Calculated properties

Fe2Co2Ge (space group R-3m) by phonons alone in PBEsol, with the spins held in order, at 300 K -> mean free path of conduction electrons at 300 K limited by lattice vibrations alone 16.4 nm, resistivity due to electron-phonon scattering at 300 K 7.59 uOhm cm
barium disulfide (BaS2) (space group C2/c) by BSE on r2SCAN -> S K-edge linear dichroism 0.72 Mb, BSE core-exciton binding energy of the first S K-edge peak 2.1 eV
LaYO2(O2) (space group Cm) by Boltzmann equation in r2SCAN -> Wigner coherence term as a fraction of the total lattice thermal conductivity at 300 K (r2SCAN, Boltzmann transport) 2.13 %, lattice thermal conductivity anisotropy ratio κ_max/κ_min at 300 K (BTE, r2SCAN) 1.36, smallest eigenvalue of the κ_L tensor at 300 K (r2SCAN-BTE) 6.88 W/mK, mean phonon Γ/ω at 300 K (r2SCAN BTE) 1.91 %, avg. lattice thermal conductivity (LTC) at 300 K with the r2SCAN meta-GGA 8.47 W/mK
YSc2O4 (space group Pm), gap: HSE06, wavelength: 365, period: 100, width: 30, height: 150 by r2SCAN, with independent particles -> refractive index n of the film at 365 nm 1.87, thin-film extinction coefficient (k) at λ = 365 nm 0.29
Y2Ir2Sn (space group Immm) by r2SCAN+rVV10 -> ω_p,a 4.88 eV, ω_p,b 3.15 eV, intraband plasma frequency for c-axis polarisation 3.54 eV, ω_p (maximum over directions) 4.88 eV
RbAu3Sn4 (space group P4/mmm) by Ziman's formula (on r2SCAN's electron-phonon coupling, with PBEsol's spin-orbit correction) -> phonon-limited TCR at 300 K (r2SCAN, including any SOC correction) 0.340 % per K
RbIn2As2(100) (space group C2/m) by r2SCAN+rVV10 -> specific surface energy 0.42 J/m²
Y3GaS6 (space group R3) by HSE06 hybrid DFT -> theoretical E_g^dir 2.79 eV; vs lab value: Y3GaS6 (Cmc21): band gap = 2.88 eV (powder, optical absorption edge)
yttrium indium oxide (YInO3) (space group P63cm) by HSE06 hybrid DFT -> theoretical E_g^dir 3.91 eV, mass per unit volume 6.00 g/cm^3, energy relative to the most stable decomposition products 1 meV/atom
BaCaAg (space group P21/c) by r2SCAN meta-GGA -> shear elastic modulus 7 GPa, Young's modulus E 19 GPa
ScNbGaC(0001) (space group P-6m2) by r2SCAN meta-GGA -> specific surface energy 1.63 J/m²
Sc4Ag3Ga (space group P4/mmm) by DFT (PBEsol) -> bulk modulus K 91 GPa